compound	symmetry	theory	result	observed
CaCu2O4	I41/a	r2SCAN meta-GGA	highest mode slope 4.4 cm-1/GPa; highest mode Gruneisen parameter 0.80; least Gruneisen parameter of modes from 50 cm-1 0.76; bulk modulus 125 GPa	-
strontium pyrovanadate	C2/m	r2SCAN meta-GGA	highest mode slope 5.1 cm-1/GPa; highest mode Gruneisen parameter 0.34; least Gruneisen parameter of modes from 50 cm-1 -2.9; bulk modulus 61 GPa	-
tsumoite (bismuth monotelluride)	-	r²SCAN+rVV10	highest mode slope 2.0 cm-1/GPa; highest mode Gruneisen parameter 0.40; least Gruneisen parameter of modes from 50 cm-1 0.0; bulk modulus 30 GPa	-
TaMo2O8	Cm	r²SCAN+U	highest mode slope 3.7 cm-1/GPa; highest mode Gruneisen parameter 0.05; bulk modulus 15 GPa	-
HfMn2	P6_3/mmc	r2SCAN meta-GGA	highest mode slope 4.1 cm-1/GPa; highest mode Gruneisen parameter 1.20; least Gruneisen parameter of modes from 50 cm-1 0.6; bulk modulus 94 GPa	-
Mg2V3O8	C2/m	r²SCAN+U	highest mode slope 5.2 cm-1/GPa; highest mode Gruneisen parameter 1.04; least Gruneisen parameter of modes from 50 cm-1 0.3; bulk modulus 145 GPa	-
Ga2Ge2O7	P2_1/c	r2SCAN meta-GGA	highest mode slope 7.3 cm-1/GPa; highest mode Gruneisen parameter 0.79; least Gruneisen parameter of modes from 50 cm-1 -10.8; bulk modulus 112 GPa	-
NbNiP	Pnma	r2SCAN meta-GGA	highest mode slope 2.7 cm-1/GPa; highest mode Gruneisen parameter 1.54; least Gruneisen parameter of modes from 50 cm-1 1.3; bulk modulus 233 GPa	-
CeCu2In	Fm-3m	r2SCAN meta-GGA	highest mode slope 3.0 cm-1/GPa; highest mode Gruneisen parameter 1.50; least Gruneisen parameter of modes from 50 cm-1 1.5; bulk modulus 80 GPa	bulk modulus 97 GPa (295 K, powder X-ray diffraction under pressure)
copper(I) phosphate	P-3m1	r2SCAN meta-GGA	highest mode slope 0.5 cm-1/GPa; highest mode Gruneisen parameter 0.03; least Gruneisen parameter of modes from 50 cm-1 -2.6; bulk modulus 56 GPa	-
Y4C3	I-43d	r2SCAN meta-GGA	highest mode slope 3.4 cm-1/GPa; highest mode Gruneisen parameter 0.52; least Gruneisen parameter of modes from 50 cm-1 0.1; bulk modulus 82 GPa	-
barite-type barium selenate	-	r2SCAN meta-GGA	highest mode slope 3.6 cm-1/GPa; highest mode Gruneisen parameter 0.20; least Gruneisen parameter of modes from 50 cm-1 0.13; bulk modulus 51 GPa	-